SnSi9C2 in Cm by SCAN (remark: doubtful: it includes the strain energy of another functional's geometry) -> energy of formation 0.25 eV per atom
Co4GePt in P-6m2, no. 187, on the lattice of Co4GeSi by optB86b-vdW -> net moment 0.77 μB per atom
RbHS in P21/m by PBEsol+D3 -> energy of formation -0.97 eV per atom [lab value: RbHS (R-3m): formation enthalpy -62.4 kcal/mol (298 K)]
yttrium cobalt iron oxide YCoFeO4 in P-1, no. 2 by r²SCAN -> net moment 0.00 μB per atom
Al2SnO5 in Cmcm, +1.6% biaxial strain in the (001) plane, other dimensions held by MACE-MPA-0 (machine-learned potential) -> energy relative to the unstrained cell 7.024 meV/atom, mean in-plane stress, positive in tension 5.986 GPa
quartz (silica) in P3_121, no. 152, +2% biaxial strain in the (11-20) plane by GGA-PBE -> volume 13.9 Å³ per atom [lab value: unstrained SiO2 (P3121): volume 12.56 Å³/atom (diffraction)]
lithium niobium osmium nitride Li2NbOsN6 in R-3, no. 148 by GGA-PBEsol -> density of states within about 0.2 eV of the Fermi level 0.593 states/eV per atom
bismuth manganese vanadium oxide BiMn2VO7 in Cm, no. 8, -1% biaxial strain in the (001) plane by GGA-PBE -> largest spin moment on one atom 3.586 μB, energy relative to the unstrained cell 2.089 meV/atom, mean in-plane stress, positive in tension -2.493 GPa
Ga2SbP2As in Imm2, no. 44 by PET-OMat-S (machine-learned potential) -> bulk modulus 43 GPa
tin germanide Sn3Ge5 in Pm, no. 6, -0.5% biaxial strain in the (001) plane by GGA-PBEsol -> calculated band gap 0.00 eV
Fe-Pb compound Fe3Pb2 in R-3m, no. 166 by LDA (VWN) -> density of states within about 0.2 eV of the Fermi level 0.621 states/eV per atom, spin polarisation near the Fermi level 7.82 %, largest spin moment on one atom 2.143 μB
tin lead hafnium oxide SnPbHf2O6 in Amm2, no. 38, -1% biaxial strain in the (010) plane by GLLB-SC -> mean electron mass 0.38 electron masses